Simulation summary

Task: estimate the DFT (LDA) result for Fe9Ge in C2/m (at 10 GPa).
Answer: net magnetic moment 1.9 μB per atom

Task: estimate the DFT-PBEsol result for AgGaMgSe3 in Cm.
Answer: volume 25 Å³ per atom

Task: estimate the DFT-PBEsol result for TaMoW3 in I4mm (remark: without LO-TO splitting).
Answer: highest zone-center phonon frequency 254 cm⁻¹

Q: What does AM05 give for CdKRbSe4Zn2 in Cm?
A: The mean electron effective mass is 0.19 electron masses.

Q: What does optB86b-vdW give for NaAuF2 in P21/m?
A: The density of states within about 0.4 eV of the Fermi level is 0.288 states/eV per atom.

Q: What does rSCAN give for AgCuIr in P4/nmm (remark: doubtful: it includes the strain energy of another functional's geometry)?
A: The formation energy is 0.3 eV per atom.

Q: What does MACE-MPA-0 (machine-learned potential) give for Lu2S4Sr in Fd-3m?
A: The volume is 27 Å³ per atom.

Task: estimate the SevenNet-0 (machine-learned potential) result for N2TiV in C2/m.
Answer: highest zone-centre vibration of the computed cell 532.8 cm⁻¹

Task: estimate the DFT-r2SCAN result for HfSnO4 in Cmmm (-4.5% biaxial strain in the (001) plane, other dimensions held).
Answer: mean distance to the nearest neighbour 1.985 Å, shortest distance from Sn to its first shell of neighbours 1.974 Å and longest distance from Sn to its first shell of neighbours 2.035 Å

Q: What does DFT-PBEsol give for chalcopyrite AgAlS2 (biaxial ε∥ = -1.2%, (001) plane)?
A: The volume is 21 Å³ per atom.
Experiment gives unstrained AgAlS2 (I-42d) a volume of 20.80 Å³/atom (diffraction).

Q: What does rVV10 give for HfS3SeZr in P3m1 (remark: without LO-TO splitting)?
A: The highest zone-center phonon frequency is 322 cm⁻¹.

Task: estimate the HISS result for AuFePd4 in Pmmm.
Answer: volume 15 Å³ per atom

Task: estimate the DFT-PBEsol result for KMgO4V in Cmcm.
Answer: volume 13 Å³ per atom

Q: What does WC give for HfO4ScTi2 in P2/m (remark: doubtful: it includes the strain energy of another functional's geometry)?
A: The formation energy is -2.7 eV per atom.

Task: estimate the r2SCAN+rVV10 result for Al5CoTaTi in P4/mmm (remark: not the ground state).
Answer: volume 15 Å³ per atom

Task: estimate the DFT (LDA) result for Mo3Ir in Pm-3n (-2% uniaxial strain along [111]).
Answer: density of states within about 0.2 eV of the Fermi level 1.136 states/eV per atom

Q: What does SCAN+rVV10 give for Ca2S3Y in P-3m1?
A: The formation energy is -2.4 eV per atom.

Q: What does DFT-PBEsol give for Ge4Lu2Mn3Ni in C222?
A: The net magnetic moment is 0.5 μB per atom.

Task: estimate the SevenNet-l3i5 (machine-learned potential) result for Ca2O4Pt in Cmmm.
Answer: lowest optical phonon at the zone centre (negative if imaginary) 124.0 cm⁻¹

Q: What does DFT-PBEsol give for As2Li4Sr in R-3m (remark: without LO-TO splitting)?
A: The highest zone-center phonon frequency is 427 cm⁻¹.

Q: What does DFT (LDA) give for AgAuMg2 in P4/mmm (remark: doubtful: it includes the strain energy of another functional's geometry)?
A: The formation energy is -0.4 eV per atom.

Task: estimate the DFT (LDA) result for Pt5W in P-62m (pressurized to 3 GPa).
Answer: volume 15 Å³ per atom

Q: What does DFT-HSE06 give for Ga2La4O in I4/mmm?
A: The formation energy is -1.2 eV per atom.

Task: estimate the SevenNet-l3i5+D3(BJ) (machine-learned potential) result for LuNbS4 in C2/c.
Answer: shear modulus (Hill average) 28.99 GPa, Young's modulus (Hill average) 77.01 GPa, highest zone-centre vibration of the computed cell 428.1 cm⁻¹, Poisson's ratio (Hill average) 0.328, longitudinal speed of sound in a polycrystal 4.588 km/s and transverse speed of sound in a polycrystal 2.320 km/s